Bi1 O2 (C2/c, monoclinic) | r2SCAN+D3 | volume: 14 Å³/atom; vs observed: volume 13.98 Å³/atom (diffraction)
B2 O6 Rb1 Ta1 (Cmcm, orthorhombic) | DFT-r2SCAN | net moment: 0.0 μB/atom
Be1 Co1 Si1 (Imm2, orthorhombic), spin-restricted | DFT-r2SCAN | bulk modulus: 208 GPa
Co1 Na1 O2 (Pna2₁, orthorhombic) | DFT-r2SCAN | largest atomic moment: 2.58 μB | magnetisation: 0.00 T | lead of parallel spins over the best other order: -213 meV per magnetic atom